| Compound | Symmetry | Case | Method | Remark | Result | lab value |
|---|---|---|---|---|---|---|
| ordered NbSe1.5S0.5 | - | nanosheet | MACE-MPA-0 (machine-learned potential) | - | formation energy -0.91 eV per atom | - |
| tetragonal MgCo3Al8O16 | P-4m2 | - | PBE+U | - | formation energy -3.00 eV per atom | - |
| monoclinic ordered Hf0.5Zr0.5O2 | Pc | +0.75% (010) biaxial strain | DFT (PBE) | - | calculated band-gap energy 3.88 eV | - |
| cubic K2LiFeF6 | - | - | PBE+U | - | atomic volume 13.5 Å3/atom | - |
| trigonal Bi3Te2S | P-3m1 | -2.4% (0001) biaxial strain | PBE+D3 | - | strain energy 8.948 meV/atom; avg. in-plane stress (+ = tension) -1.883 GPa | - |
| rhombohedral YZrS2 | R-3m | under an applied pressure of 3 GPa | DFT (PBE) | - | atomic volume 18.9 Å3/atom | - |
| monoclinic HfZr2N3 | C2/m | shear strain of +6.75% between the [100] and [010] directions | DFT (PBEsol) | - | electronic density of states near the Fermi level (within about 0.4 eV) 0.308 states/eV per atom; strain energy 27.19 meV/atom; τ 11.06 GPa | - |
| monoclinic ordered Sn0.25Si0.75O2 | C2/m | - | HSEsol | - | calculated band-gap energy 4.93 eV | - |
| monoclinic Hf2VNiSi4 | Pm | - | PET-OMat-S (machine-learned potential) | - | K0 128 GPa | - |
| monoclinic Cs5RbCl6 | P2/m | - | WC | - | formation energy -2.22 eV per atom | - |
| hexagonal Co4C2AsCl | P-6m2 | - | r2SCAN meta-GGA | - | formation energy 0.20 eV per atom | - |
| trigonal ZrTi2N3 | P-3m1 | under an applied pressure of 7.5 GPa | r2SCAN meta-GGA | - | frequency of the lowest Γ-point optical mode (negative values denote imaginary frequencies) 175.4 1/cm | - |
| tetragonal Ga2O2Se | I4/mmm | - | PW91 | - | electronic density of states near the Fermi level (within about 0.2 eV) 0.203 states/eV per atom | - |
| tetragonal BaMnPAs | I4/mmm | -0.8% (110) biaxial strain | PET-OMat-S (machine-learned potential) | - | strain energy 1.150 meV/atom; avg. in-plane stress (+ = tension) -1.086 GPa | - |
| tetragonal Ba2HfMnO6 | P4/mmm | - | PBE+U | - | magnetic moment per atom 0.00 μB per atom | - |
| hexagonal RhCd | P63/mmc | - | DFT (PBE) | - | electronic density of states near the Fermi level (within about 0.2 eV) 0.787 states/eV per atom; mean Fermi speed 4.841 10⁵ m/s | - |
| tetragonal VWN2 | P4/mmm | - | r²SCAN+rVV10 | - | electronic density of states near the Fermi level (within about 0.2 eV) 0.607 states/eV per atom; mean Fermi speed 3.778 10⁵ m/s; spin polarization P close to the Fermi level 11.59 %; largest single-site spin moment (m_max) 1.851 μ_B | - |
| monoclinic ordered Sn0.125Si0.875 | Pm | -0.75% (100) biaxial strain | HSE03 | - | calculated band-gap energy 0.35 eV | - |
| In4P2AsSb | Cm | - | MACE-MPA-0 (machine-learned potential) | - | frequency of the lowest Γ-point optical mode (negative values denote imaginary frequencies) 44.86 1/cm | - |
| C15 YRh2 | - | -2.25% (001) biaxial strain | r2SCAN meta-GGA | - | calculated band-gap energy 0.00 eV | - |
| zincblende gallium phosphide | - | -2% (110) biaxial strain | GW (G0W0 from PBE) | - | calculated band-gap energy 1.73 eV | unstrained GaP (F-43m): band gap = 2.26 eV (approximate) |
| MnVAlO4 | Imma | - | r2SCAN meta-GGA | - | magnetic moment per atom 0.00 μB per atom | - |
| monoclinic ordered In0.375Ga0.5Al0.125N | Pm | - | PET-OMat-S (machine-learned potential) | - | frequency of the lowest Γ-point optical mode (negative values denote imaginary frequencies) 75.76 1/cm | - |
| epsilon-indium monoselenide | - | -2.4% (0001) biaxial strain | DFT-LDA | without LO-TO splitting | maximum zone-center phonon frequency (no LO-TO splitting) 241 1/cm | unstrained InSe (P-6m2): highest zone-centre phonon = 226 cm⁻¹ (Raman scattering) |
| hexagonal LaPd2 | P6/mmm | -2% (0001) biaxial strain | DFT (PBE) | - | electronic density of states near the Fermi level (within about 0.2 eV) 0.645 states/eV per atom; mean Fermi speed 4.128 10⁵ m/s; avg. in-plane stress (+ = tension) -4.225 GPa | - |
| wurtzite aluminum antimonide | - | -1.5% axial strain in the [0001] direction | r²SCAN+D3(BJ) | - | strain energy 2.475 meV/atom; longitudinal stress in uniaxial tension (+) or compression (−) -1.710 GPa | - |
| low cristobalite (silica) | - | under an applied pressure of 3 GPa | PBE+D3(BJ)-ATM | - | calculated band-gap energy 5.80 eV | SiO2 (phase not stated) at ambient pressure: band gap = 9.0 eV (indirect) |
| orthorhombic BaSrSb | Imm2 | - | DFT-LDA | - | electronic density of states near the Fermi level (within about 0.2 eV) 0.412 states/eV per atom | - |
| rutile-type zirconium dioxide | - | - | r2SCAN meta-GGA | - | atomic volume 12.9 Å3/atom | ZrO2 (P21/c): volume = 11.72 Å³/atom (diffraction) |
| hexagonal Nb2CrN3 | P-6m2 | - | DFT (PBE) | doubtful: it includes the strain energy of another functional's geometry | formation energy -0.78 eV per atom | - |
| MnCuSSe | - | sheet | DFT-LDA | not the ground state | magnetic moment per atom 1.00 μB per atom | - |
| In3GaP3Sb | Pm | +1% uniaxial strain along [010] | PET-MAD-S 1.6 (machine-learned potential) | - | atomic volume 26.5 Å3/atom | - |